Calculated properties

Within PW91, NiSe (P63/mmc) (fixed NiS cell) is found to have a DOS near EF (about ±0.2 eV) of 0.507 states/eV per atom, an average Fermi velocity of 4.671 10⁵ m/s and a largest atomic spin magnetic moment of 0.000 Bohr magnetons. Within PET-OMat-S+D3(BJ) (machine-learned potential), AlIn3Sb2P2 (Amm2) is found to have an E_f of -0.10 eV per atom. vacancy-ordered double perovskite SnCs2Cl6 (Fm-3m) (+2% (001) biaxial strain, out-of-plane dimension fixed) was studied in PET-OMAD-S+D3(BJ) (machine-learned potential) (remark: without LO-TO splitting), where its highest-frequency Γ mode without LO–TO splitting equals 299 1/cm. In experiments on unstrained SnCs2Cl6 (vacancy-ordered double perovskite, Fm-3m), the highest zone-centre phonon is 308 cm⁻¹ (powder, Raman spectroscopy). Nb3Al3C4 (P-3m1) (at 5 GPa) was studied in PET-OMat-S (machine-learned potential), where its atomic volume equals 12.5 A^3/atom. Ni3IrSi4 (R3) was studied in PET-OMat-S (machine-learned potential), where its C44 equals 55.56 GPa. Within PBE, Sn2CuAu (P-3m1) ((0001) in-plane biaxial strain of +0.8%) is found to have a strain perpendicular to the (0001) plane of -0.538 %. InCu (Pm-3m) was studied in MACE-MPA-0 (machine-learned potential), where its E_f equals 0.13 eV per atom. Within PBE, ZrPbO3 (Pm-3m) (fixed PbTiO3 cell) is found to have a computed bandgap of 2.47 eV. Sr2HfSnO6 (P4/mmm) (at 10 GPa) was studied in GLLB-SC, where its hole effective mass mh* harmonically averaged over directions equals 1.521 mₑ. Within LDA, Sr2ZrSnO6 (I4/m) (-0.8% uniaxial strain along [001]) is found to have an atomic volume of 13.1 A^3/atom. Within RPBE, Ni4Si3Ge (Pm) (remark: doubtful: it includes the strain energy of another functional's geometry) is found to have an E_f of -0.38 eV per atom. Within PBEsol, WGe2 (I4/mmm) is found to have a lattice parameter along the a axis of 3.306 Å, a unit-cell parameter c of 8.195 Å, a mass density of 12.20 g/cm³, an average nearest-neighbor distance of 2.677 Å, a shortest Ge nearest-neighbour distance of 2.669 Å and a maximum distance from Ge to its first-shell neighbors of 2.763 Å. When it is measured, a = 3.32, c = 8.192 Å (β, MoSi2 type, synthesised at high pressure) and the density is 12.1 g/cm³ (MoSi2 type, X-ray density, Ge-rich limit of homogeneity range, X-ray powder diffraction). Within PET-OMat-S (machine-learned potential), AlInN2 (P3m1) (under uniaxial strain of -4.5% in the [0001] direction) is found to have a ΔE vs. the undeformed cell of 23.08 meV atom⁻¹ and a longitudinal stress in uniaxial tension (+) or compression (−) of -11.69 GPa. Within SevenNet-0 (machine-learned potential), Cd2PbSeTe2 (Imm2) is found to have a lowest zone-center optical phonon frequency (negative if imaginary) of 27.92 1/cm. Within revPBE+D3(BJ), rocksalt LaAs (Fm-3m) (under uniaxial strain of +0.5% in the [111] direction) is found to have a computed bandgap of 0.00 eV. VTiO4 (I-4m2) was studied in PW91, where its DOS near EF (about ±0.2 eV) equals 0.527 states/eV per atom, its spin polarisation in the vicinity of the Fermi level equals 97.81 % and its largest atomic spin magnetic moment equals 0.967 Bohr magnetons.